Simulation summary

With DFT (r2SCAN), we obtain for fcc Cu a nearest neighbours (Cu–Cu) of 2.53 Å. With DFT (r2SCAN), we obtain for PdPt9Sn2 [P4/mmm] a states at the Fermi level per eV per atom of its element (Pd 4d) of 1.33, a states at the Fermi level per eV per atom of its element (Pt 5d) of 1.01, a states at the Fermi level per eV per atom of its element (Sn 5s) of 0.16 and a states at the Fermi level per eV per atom of its element (Sn 5p) of 0.19. Calculations on Ti4WGe3 [I4/mcm] with DFT (r2SCAN) yield a shear modulus of 87.2 GPa, a Young's modulus of 222 GPa, a Poisson ratio of 0.27, a density of 7.84 g/cm³, a hydrostatic bulk modulus of 164 GPa and a universal anisotropy index of 0.69. Calculations on LaNi2Au3 [P6/mmm] with DFT (r2SCAN) yield a unscreened plasma energy of free electrons of 3.30 eV, a least unscreened plasma energy over polarisations of 3.18 eV, a lowest plasmon of 9.66 eV, a plasmonic quality −ε1/ε2 at 633 nm of 0.51, a sunlight absorbed by an opaque piece of 35 % and a daylight through a 10 nm film of 27 %. With r²SCAN shifted to the HSE06 gap, we obtain for RbScO2 [P63/mmc] a refractive index at long wavelengths of 1.89, an electronic permittivity of 3.57, a refractive index at 589 nm of 1.92, a birefringence at long wavelengths of 0.073, a birefringence at 589 nm of 0.078 and a Abbe number of 40. With DFT (r2SCAN), we obtain for CuSi3P4 [Fmm2] a plasma frequency of 3.79 eV, a rms Fermi velocity of 7.33 ×10⁵ m/s, a resistivity times mean free path of 27.4 ×10⁻¹⁶ Ω m², a lowest plasma frequency of 1.66 eV, a highest plasma frequency of 6.09 eV and a resistivity times mean free path along best axis of 11.5 ×10⁻¹⁶ Ω m². Calculations on K3Y2UTe6 [C2/m] with hybrid DFT (HSE06) yield a computed band gap of 1.36 eV. With DFT (r2SCAN), we obtain for Zn6Ga [R-3] a plasma frequency of 7.11 eV, a rms Fermi velocity of 11.1 ×10⁵ m/s, a resistivity times mean free path of 11.7 ×10⁻¹⁶ Ω m², a lowest plasma frequency of 6.67 eV, a highest plasma frequency of 7.93 eV and a resistivity times mean free path along best axis of 9.97 ×10⁻¹⁶ Ω m². Calculations on MnCo [Imma] with DFT (r2SCAN) yield an interband ε2 (3 eV) of 18 and an interband ε2 (5 eV) of 8.4. Calculations on Ca2Ir4ZnSi3 [P-4m2] with DFT (r2SCAN) yield a reflectance (450 nm) of 55 %, a reflectance (550 nm) of 56 %, a reflectance (633 nm) of 55 % and a reflectance (650 nm) of 56 %. With DFT (r2SCAN), we obtain for NiPd4Pt3 [I4/mmm] a mean Bader basin volume (Ni) of 10.7 Å³, a mean Bader basin volume (Pd) of 14.2 Å³ and a mean Bader basin volume (Pt) of 16.5 Å³. With hybrid DFT (HSE06), we obtain for Rb2Ag2ThS4 [C2/m] a computed least direct gap of 2.36 eV, a computed band gap with spin-orbit coupling of 2.35 eV and a computed least direct gap with spin-orbit coupling of 2.35 eV. Calculations on Li4Ta3NbO12 [R3] with hybrid DFT (HSE06) yield a computed band gap of 5.21 eV. In the lab, LiNb0.25Ta0.75O3 (alloy, R3c) shows a band gap of 4.18 eV (diffuse reflectance). Calculations on YCuS2 [P212121] with r²SCAN shifted to the HSE06 gap yield a refractive index at long wavelengths of 2.66, an electronic permittivity of 7.09, a refractive index at 589 nm of 2.94, a birefringence at long wavelengths of 0.154, a birefringence at 589 nm of 0.217 and an onset of direct absorption at 1 per μm of 2.52 eV. Calculations on KMgTiBr6 [Cc] with r²SCAN+U+rVV10 yield an energy above hull of 21 meV/atom and a density of 3.49 g/cm³. With DFT (r2SCAN), we obtain for LaNi2Cu [R-3m] a resistivity times mean free path along worst axis of 25.0 ×10⁻¹⁶ Ω m². Calculations on SrCuScTe3 [P21/m] with r²SCAN+rVV10 yield an electron density of states mass of 1.2 m_e, an effective density of conduction states at 300 K of 3.2e+19 per cm³, a distance to the next conduction band of 0.35 eV, a hole mass of 0.55 m_e, a hole density of states mass of 0.99 m_e and an effective density of valence states at 300 K of 2.5e+19 per cm³. Calculations on LiAgPuF6 [P-31c] with r²SCAN shifted to the HSE06 gap yield a refractive index at 589 nm (across c) of 1.65 and a refractive index at 589 nm (along c) of 1.61. With DFT (r2SCAN), we obtain for Ca3Zn8Al3 [Immm] a colour CIELAB (L*) of 86, a colour CIELAB (a*) of 0.00, a colour CIELAB (b*) of 0.00 and a colour CIELAB (C*) of 0.00. With r²SCAN+rVV10, we obtain for AgCu2NbSe4 [P-42m] a bulk modulus of 35 GPa. With DFT (r2SCAN), we obtain for ScHf2TiN4 [P2/m] (remark: metallic, and in good metals electrons carry most of the heat) a bulk over shear modulus of 1.32, a longitudinal sound speed of 7.11 km/s, a transverse sound speed of 4.36 km/s, a mean sound speed of 4.82 km/s, a Debye temperature of 644 K and a minimum lattice thermal conductivity of 1.8 W/(m K). Calculations on Sb-121 Moessbauer spectrometry of NiZnSb [F-43m] with DFT (r2SCAN) yield an isomer shift against InSb (Sb) of 1.34 mm/s and a quadrupole coupling (Sb) of 0.00 mm/s. With r²SCAN+rVV10, we obtain for KCaCdBr5 [C2/c] a mean Bader basin volume (K) of 23.5 Å³, a mean Bader basin volume (Ca) of 13.8 Å³, a mean Bader basin volume (Cd) of 21.3 Å³ and a mean Bader basin volume (Br) of 42.8 Å³. Calculations on C7H7IN2O [C2/c] with r²SCAN+rVV10 yield a mean Bader charge (C) of 0.17 e, a mean Bader charge (H) of 0.24 e, a mean Bader charge (O) of -1.25 e, a mean Bader charge (N) of -0.85 e and a mean Bader charge (I) of 0.11 e.